* bixbyite Dy2O3, geometry: r2SCAN: r2SCANh (remark: 4f levels left out) theoretical lowest direct bandgap 5.32 eV [lab value: band gap 5.0 eV]
* alpha-MnMoO4 [C2/m, No. 12]: PBE+U length of lattice vector a 10.680 Å, lattice parameter b 9.712 Å, c 7.256 Å, beta 105.63 ° [lab value: a = 10.469, b = 9.516, c = 7.143 Å (single crystal, single-crystal X-ray diffraction, on the paper's own axes)]
* rock-salt EuS: vdW-DF-cx cell volume per atom 23.8 Å³ per atom [lab value: volume 26.58 Å³/atom (diffraction)]
* LaAu [Pnma, No. 62]: vdW-DF3-opt2 cell volume per atom 27.0 Å³ per atom
* GaMo4S8 [F-43m]: vdW-DF2 cell volume per atom 19.8 Å³ per atom [lab value: volume 17.77 Å³/atom (diffraction)]
* LiF [Fm-3m]: r2SCAN0 theoretical bandgap 13.32 eV [lab value: band gap 13.7 eV (single crystal, direct)]
* CsCdAuS2 [Cmme, No. 67]: revPBE ΔEf -0.73 eV atom⁻¹
* YbAgGe [P-62m, No. 189]: PBE+D3 cell volume per atom 20.1 Å³ per atom [lab value: volume 19.81 Å³/atom (diffraction)]
* CsYCdSe3 [Cmcm, No. 63]: optB86b-vdW ΔEf -1.42 eV atom⁻¹
* AlI3 [P2_1/c, No. 14]: optB86b-vdW ΔEf -0.63 eV atom⁻¹ [lab value: formation enthalpy -0.78489 eV/atom (polycrystal, 298.15 K)]
* C15 ZrMo2 [Fd-3m, No. 227]: vdW-DF-cx elastic modulus C33 271 GPa, elastic modulus C44 66.1 GPa, elastic modulus C66 66.1 GPa
* CrB [Cmcm, No. 63]: DFT-PBE length of lattice vector a 2.926 Å, lattice parameter b 7.838 Å, c 2.914 Å [lab value: a = 2.978, b = 7.87, c = 2.935 Å (on the paper's own axes)]
* orthorhombic SmAlO3: DFT-r2SCAN clamped-ion dielectric permittivity ε(∞) 4.10
* BiMg2VO6 [Pnma, No. 62]: revPBE length of lattice vector a 12.655 Å, lattice parameter b 5.550 Å, c 8.075 Å
* L21 Co2FeSi: r2SCAN+D3 spin magnetic moment of Co 1.53 μB, spin magnetic moment of Fe 3.09 μB [lab value: ordered moment 1.2 μB (L2_1 full Heusler, for Co, 300 K, XMCD at L2), ordered moment 2.6 μB (L2_1 full Heusler, for Fe, 300 K, XMCD at L2)]
* hexagonal VB2: HSEsol bulk modulus 326 GPa [lab value: bulk modulus 322 GPa]
* spinel Na2MoO4: HSE06+D3 theoretical lowest direct bandgap 6.20 eV [lab value: optical gap 4.57 eV (absorption edge from [F(R)hv]^2 plot, UV-Vis diffuse reflectance)]
* columbite CoNb2O6: r2SCAN+rVV10 spin magnetic moment of Co 2.54 μB
* olivine-type Mg2GeSe4: vdW-DF2 theoretical bandgap 1.04 eV [lab value: band gap 2.02 eV (orthorhombic, single crystal)]
* InPS4 [I-4]: DFT-HSE06 theoretical lowest direct bandgap 3.70 eV [lab value: band gap 3.44 eV]
* ottemannite Sn2S3 [Pnma, No. 62]: HSE06+D3 theoretical lowest direct bandgap 1.10 eV
* monoclinic EuPO4: PBE0 magnetization M 1.00 Bohr magnetons per atom
* β-Ge3N4 [P63/m]: SCAN ΔEf -0.12 eV atom⁻¹ [lab value: Ge3N4 (phase not stated): formation enthalpy -65.3 kJ/mol (298 K)]
* K2Si4O9 [P6_3/m, No. 176]: rVV10 cell volume per atom 12.3 Å³ per atom [lab value: volume 12.00 Å³/atom (diffraction)]
* inverse spinel NiFe2O4 [Imma, No. 74]: B3LYP (remark: without LO-TO splitting) highest phonon wavenumber at q = 0 (without LO–TO splitting) 687 cm⁻¹ [lab value: NiFe2O4 (inverse spinel, Fd-3m): highest zone-centre phonon 704 cm⁻¹ (single crystal, 300 K, polarized Raman spectroscopy)]
* UB2 [P6/mmm]: vdW-DF3-opt2 length of lattice vector a 3.072 Å, c 4.016 Å [lab value: a = 3.131, c = 3.987 Å (AlB2 type)]
* ZrS3 [P2_1/m, No. 11]: rev-vdW-DF2 theoretical lowest direct bandgap 1.20 eV [lab value: smallest direct gap 2.57 eV (ZrSe3 type, single crystal, E perpendicular to b, optical absorption)]
* tetragonal TlSe: DFT-r2SCAN length of lattice vector a 8.147 Å, c 7.083 Å [lab value: a = 8.024 Å (B37)]
* CeCoIn5 [P4/mmm]: DFT-HSE06 length of lattice vector a 4.712 Å, c 7.540 Å [lab value: a = 4.613, c = 7.551 Å (tetragonal)]
* Fe7C3 [Pnma]: DFT-r2SCAN length of lattice vector a 4.502 Å, lattice parameter b 6.856 Å, c 11.815 Å [lab value: a = 4.537, b = 6.892, c = 11.913 Å (diffraction, on the paper's own axes)]
* BeAl2O4 [Pnma, No. 62]: revPBE cell volume per atom 8.5 Å³ per atom [lab value: volume 8.16 Å³/atom (diffraction)]
* 1T-HfTe2 [P-3m1, No. 164]: DFT-PBEsol ΔEf -0.81 eV atom⁻¹